Simulation summary

Mg2Ge2AsP3 in No. 5 by PBE+D3(BJ) (remark: doubtful: it includes the strain energy of another functional's geometry) → energy of mixing from MgGeP2 and MgGeAs2 in the I-42d structure 2.139 meV/atom
ordered Hf0.5Zr0.5N in No. 123, oxygen substituting for nitrogen (next to 4 Hf and 2 Zr), 1-in-16 replacement by SevenNet-l3i5 (machine-learned potential) → substitution energy -1.3 eV
rhombohedral boron nitride, two-dimensional structure, 2 ML by rev-vdW-DF2 (remark: doubtful) → electron affinity 1.6 eV [measured: BN (cubic, F-43m): electron affinity = -0.3 eV]
SnZrBa2O6 in No. 123 by DFT (PBEsol) → calculated band gap 2.4 eV [measured: BaZr0.5Sn0.5O3 (alloy, Pm-3m): band gap = 4.2 eV (UV-vis diffuse reflectance at room temperature)]
In2GaSb3 in P3m1 by DFT (PBEsol) → elastic constant C44 20.86 GPa
NiHfGeSi in No. 11, (010) slab, 7.3 Å slab by DFT (PBE) → density of states within about 0.2 eV of the Fermi level 0.710 states/eV per atom
Al2CoMn in No. 123, (110) slab, 7.9 Å slab by r2SCAN meta-GGA (remark: doubtful: it includes the strain energy of another functional's geometry) → surface energy 2.0 J/m²
aluminum chloride in No. 12, two-dimensional structure, 2 ML by r2SCAN+D3(BJ) → electron affinity 2.1 eV